Simulation summary

C$_{6}$FI$_{2}$N$_{3}$O$_{6}$ (space group C2, no. 5), -2% uniaxial strain parallel to [001] / HSE06+D3 / calculated VBM–CBM gap: 3.10 eV
CsKH2Br4 (space group I422) / TPSSh / calculated VBM–CBM gap: 5.46 eV
SrCu2O4 (space group I41/a), +3.6% shear strain between [110] and [001] / HSE06 / calculated VBM–CBM gap: 2.20 eV
SrYMg$_{4}$Pd$_{2}$ (space group Amm2, no. 38) / LDA / calculated VBM–CBM gap: 0.00 eV
PbHgSe$_{2}$ (space group I$\bar{4}$2d, no. 122), cell parameters taken from CdHgSe$_{2}$ / r²SCAN / calculated VBM–CBM gap: 1.15 eV
TiNbMo2O6 (space group R3), at 5 GPa / PBEsol / calculated VBM–CBM gap: 0.00 eV
In2GeO2 (space group I4/mmm) / r²SCAN / calculated VBM–CBM gap: 0.00 eV
C$_{7}$H$_{4}$I$_{2}$Se (space group P2$_{1}$/m, no. 11) / HSE06+D3(BJ) / calculated VBM–CBM gap: 1.41 eV
InGaAl₈As₄P₆ (space group No. 6), +0.75% (001) biaxial strain / evGW@r²SCAN / calculated VBM–CBM gap: 2.15 eV
IrTe$_{6}$Br$_{3}$ (space group R$\bar{3}$c, no. 167), uniaxially strained by +1.5% along [0001], zero transverse strain / HSE06@PBE / calculated VBM–CBM gap: 1.50 eV
beta-acetonitrile (C$_{2}$H$_{3}$N), at a pressure of 6 GPa / GW (G0W0 from HSE06) / calculated VBM–CBM gap: 9.54 eV
arsenic triselenide (space group Pnma, no. 62) / r²SCAN+rVV10 / calculated VBM–CBM gap: 0.87 eV; vs experiment: As2Se3 (P21/c): band gap 1.99 eV (an indirect gap, at 10 K, by electroabsorption, on a single crystal)
Nb2SeS (space group Cm) / PBEsol+DMFT / calculated VBM–CBM gap: 0.00 eV
Sr$_{2}$LiAuO$_{4}$ (space group P4/mmm, no. 123) / HSE06 / calculated VBM–CBM gap: 3.04 eV
C$_{6}$H$_{14}$CuN$_{4}$O$_{12}$ (space group P$\bar{1}$, no. 2) / rVV10 / calculated VBM–CBM gap: 0.97 eV
Fe4GaAl5 (space group P4/mmm), spins alternating (110) planes / HSE06 / calculated VBM–CBM gap: 0.00 eV
LuBiO$_{4}$ (space group P2$_{1}$/c, no. 14), +0.5% uniaxial strain parallel to [001] / HSE06 / calculated VBM–CBM gap: 2.37 eV
tantalum disilicide (space group C2/m, no. 12) / LDA / calculated VBM–CBM gap: 0.00 eV; vs experiment: TaSi2 (P6222): band gap 0 eV (a metal, no gap)
Ti6C3S2 (space group C2/m), -2% biaxial strain in the (100) plane / PBEsol+DMFT / calculated VBM–CBM gap: 0.00 eV
Mo$_{2}$S$_{2}$SeTe, two-dimensional structure, isotropic in-plane strain of +0.8% / HSE06 / calculated VBM–CBM gap: 1.82 eV
CdZn4Se4Te (space group R3m), +2% biaxial strain in the (0001) plane, other dimensions held / HSE06 / calculated VBM–CBM gap: 0.72 eV
Ca$_{2}$Sr$_{2}$SiGe (space group P$\bar{4}$m2, no. 115) / HSE06 / calculated VBM–CBM gap: 0.87 eV
β-indium monoselenide / GW (G0W0 from HSE06) / calculated VBM–CBM gap: 1.55 eV; vs experiment: band gap 1.28 eV
NiSnBi (space group R$\bar{3}$m, no. 166) / LDA / calculated VBM–CBM gap: 0.00 eV